DFT results

hcp niobium [P63/mmc]
functional: LDA
volume: 17.6 Å³ per atom
expt.: Nb (Im-3m): volume 18.07 Å³/atom (diffraction)

potassium zirconium titanium oxide K2ZrTiO6 [Cm], 1/1 superlattice
functional: r2SCAN
volume: 13.4 Å³ per atom

intermetallic Cs2PdBi2 [Cmcm]
functional: SG4
volume: 39.7 Å³ per atom

Ta2RhAuCo2Cd2 [P-4m2], 1/1 superlattice
functional: WC
volume: 15.2 Å³ per atom

intermetallic ScCu2Ag3 [Imm2]
functional: PBEsol
volume: 15.8 Å³ per atom

intermetallic TaNbCo8Cu2 [P-4m2], 1/1 superlattice
functional: PBEsol
volume: 11.5 Å³ per atom

intermetallic Cu3Al [Pmmn]
functional: r2SCAN+rVV10
volume: 11.9 Å³ per atom

V2InC [P63/mmc]
functional: PBEsol
volume: 13.0 Å³ per atom